{"compound": "cubic In7AlAs8", "space_group": "F-43m", "method": "r2SCAN meta-GGA", "formation energy from the elements [eV per atom]": -0.4}
{"compound": "cubic Rb2VMnF6", "space_group": "Fm-3m", "method": "DFT (PBEsol)", "formation energy from the elements [eV per atom]": -2.6}
{"compound": "trigonal LiNaHgF6", "space_group": "P312", "method": "r2SCAN meta-GGA", "formation energy from the elements [eV per atom]": -1.8}
{"compound": "hexagonal Sr3PdAl3Ge2", "space_group": "P-62m", "method": "HSE06 hybrid DFT", "remark": "doubtful: it includes the strain energy of another functional's geometry", "formation energy from the elements [eV per atom]": -0.6}
{"compound": "rhombohedral CsYSeTe", "space_group": "R3m", "method": "DFT (PBEsol)", "formation energy from the elements [eV per atom]": -1.6}
{"compound": "tetragonal YCoAl5", "space_group": "P4/mmm", "method": "r2SCAN meta-GGA", "formation energy from the elements [eV per atom]": -0.5}
{"compound": "Hf3C2N", "space_group": "P-3m1", "method": "DFT-LDA", "formation energy from the elements [eV per atom]": -1.5}
{"compound": "orthorhombic Ag2PdS2", "space_group": "Cmc21", "method": "DFT-LDA", "remark": "doubtful: it includes the strain energy of another functional's geometry", "formation energy from the elements [eV per atom]": -0.2}
{"compound": "CsMgZn3Bi3", "space_group": "Pmm2", "method": "MACE-MPA-0 (machine-learned potential)", "formation energy from the elements [eV per atom]": -0.1}
{"compound": "orthorhombic Sc2S2Te", "space_group": "Immm", "method": "DFT-LDA", "formation energy from the elements [eV per atom]": -1.8}
{"compound": "orthorhombic Hf2GaP", "space_group": "Cmcm", "method": "DFT (PBEsol)", "formation energy from the elements [eV per atom]": -0.9}
{"compound": "monoclinic Ag2HgGeTe2Se2", "space_group": "C2", "method": "DFT (PBEsol)", "formation energy from the elements [eV per atom]": -0.1}
{"compound": "cubic Ti2MnRu", "space_group": "Fm-3m", "method": "r2SCAN meta-GGA", "remark": "doubtful", "formation energy from the elements [eV per atom]": -0.5}
{"compound": "cubic Ni2CuAl", "space_group": "Fm-3m", "method": "RPA@r2SCAN", "formation energy from the elements [eV per atom]": -0.3, "measured": "Ni2CuAl (alloy, Pm-3m): formation enthalpy = -155.6 kJ/mol (high-temperature direct reaction calorimetry)"}
{"compound": "Hf2ZrRh", "space_group": "P4/mmm", "method": "rSCAN", "formation energy from the elements [eV per atom]": -0.5}
{"compound": "tetragonal MgLaY", "space_group": "I4mm", "method": "r2SCAN meta-GGA", "formation energy from the elements [eV per atom]": -0.1}
{"compound": "monoclinic Cs2HfCl4Br2", "space_group": "C2/m", "method": "PET-OMAD-S (machine-learned potential)", "formation energy from the elements [eV per atom]": -2.0}
{"compound": "tetragonal Ba2ZnGa", "space_group": "P4/mmm", "method": "DFT (PBEsol)", "formation energy from the elements [eV per atom]": -0.2}
{"compound": "YRhH6", "space_group": "R-3m", "method": "r2SCAN meta-GGA", "formation energy from the elements [eV per atom]": -0.5}
{"compound": "hexagonal NbAuB", "space_group": "P-62m", "method": "MS1", "remark": "doubtful: it includes the strain energy of another functional's geometry", "formation energy from the elements [eV per atom]": 0.0}
{"compound": "rhombohedral Hf2NbN2", "space_group": "R3m", "method": "DFT (PBEsol)", "formation energy from the elements [eV per atom]": -1.2}
{"compound": "Mg2SiTe4", "space_group": "I-42m", "method": "PBEsol+SOC", "remark": "doubtful: it includes the strain energy of another functional's geometry", "formation energy from the elements [eV per atom]": -0.4}
{"compound": "SnGe4SSe4", "space_group": "R3m", "method": "DFT (PBEsol)", "remark": "doubtful: it relaxed to a cell whose proportions differ from the given one's by over 8%", "formation energy from the elements [eV per atom]": -0.3}
{"compound": "rhombohedral FrCoF6", "space_group": "R-3", "method": "DFT (PBEsol)", "formation energy from the elements [eV per atom]": -1.9}